Simulation summary

RuNb3C2N2 (P3m1) (on the lattice of TaNb3C2N2) was studied in GAM, where its calculated band gap equals 0.00 eV.
Within rMS-RPBEl, full-Heusler ZrCo2Ga (Fm-3m) (-1% biaxial strain in the (001) plane) is found to have a net moment of 0.25 μB/atom.
C$_4$H$_6$N$_4$O$_3$S$_2$ (P$\bar{1}$) (biaxial ε$_∥$ = -0.5%, (100) plane) was studied in rVV10, where its volume equals 10.5 Å³/atom. Measurements on unstrained C4H6N4O3S2 (P-1) find a volume of 10.81 Å³/atom (100 K, diffraction).
Within DFT (r2SCAN), CoFePdNi (P2/m) (remark: doubtful: the cell isn't fully relaxed) is found to have a density of states within about 0.2 eV of the Fermi level of 0.626 states/eV per atom, a mean Fermi velocity of 4.093 10⁵ m/s, a spin polarisation near the Fermi level of -58.33 %, a shear modulus (Hill average) of 71.97 GPa, a Young's modulus (Hill average) of 190.6 GPa and a largest spin moment on one atom of 3.201 μB.